First-principles data

compound, symmetry, theory, remark, top zone-centre optical mode [cm⁻¹], experiment
Na2MnTiS4, No. 10, DFT-r2SCAN, without LO-TO splitting, 334, -
RbGe3TaO9, No. 188, DFT-r2SCAN, without LO-TO splitting, 991, "highest zone-centre phonon 983 cm⁻¹ (powder, Raman)"
CaFe2O4-type CaGa2O4, -, DFT-r2SCAN, without LO-TO splitting, 679, -
HfZrO4, Cmmm, DFT-r2SCAN, without LO-TO splitting, 789, -
BiTaF8, No. 11, r2SCAN+rVV10, without LO-TO splitting, 716, -
Cu2MgTiSe4, No. 121, DFT-r2SCAN, without LO-TO splitting, 327, -
Na2PdF4, No. 14, DFT-r2SCAN, without LO-TO splitting, 547, -
Bi2OF4, No. 15, DFT-r2SCAN, without LO-TO splitting, 515, -
LaAuOSe, Cmme, DFT-r2SCAN, without LO-TO splitting, 425, -
pyrochlore Dy2Ru2O7, -, PBEsol+U, without LO-TO splitting, 715, -
Ba3(BO3)As, P63/mmc, DFT-r2SCAN, without LO-TO splitting, 1197, -
ZnMnCr2F8, No. 12, r2SCAN+U, without LO-TO splitting, 521, -
Ga2(HPO3)3, No. 176, DFT-r2SCAN, without LO-TO splitting, 2540, -
ordered In0.5Al0.5P, No. 115, DFT-r2SCAN, without LO-TO splitting, 413, -
Mg2B25, No. 118, DFT-r2SCAN, without LO-TO splitting, 1111, -
SrAg2SnSe2S2, No. 5, r2SCAN+rVV10, without LO-TO splitting, 348, -
InVTe2O8, No. 14, r2SCAN+rVV10, without LO-TO splitting, 966, -
ordered Cs0.5Li0.5F, No. 15, DFT-r2SCAN, without LO-TO splitting, 584, -
Ta3S4, No. 176, DFT-r2SCAN, without LO-TO splitting, 393, -
CdIn4As4S, No. 160, r2SCAN+rVV10, without LO-TO splitting, 308, -
Zr2MoO4(PO4)2, No. 60, DFT-r2SCAN, without LO-TO splitting, 1189, -
BiPdTeO6, No. 163, DFT-r2SCAN, has imaginary modes; without LO-TO splitting, 666, -
SrFe3O(PO4)3, P21/m, r2SCAN+U, without LO-TO splitting, 1175, -
HgFe(SCN)4, No. 82, DFT-r2SCAN, without LO-TO splitting, 2163, -
Eu2BN2Br, No. 166, DFT-r2SCAN, without LO-TO splitting, 1730, -
Ti2Ni2InSb, I-42d, DFT-r2SCAN, without LO-TO splitting, 270, -
Ca(OH)2-II, -, DFT-r2SCAN, without LO-TO splitting, 3740, "Ca(OH)2 (portlandite, P-3m1): highest zone-centre phonon 3637 cm⁻¹ (powder, FTIR)"
Ba5Rh2O9, No. 150, DFT-r2SCAN, without LO-TO splitting, 593, -
HfRuGe, No. 189, DFT-r2SCAN, has imaginary modes; without LO-TO splitting, 286, -
La2ThS5, No. 62, DFT-r2SCAN, without LO-TO splitting, 329, -
Pd5GaAs, No. 123, DFT-r2SCAN, has imaginary modes; without LO-TO splitting, 241, -
Ga(IO3)3, P63, DFT-r2SCAN, without LO-TO splitting, 833, -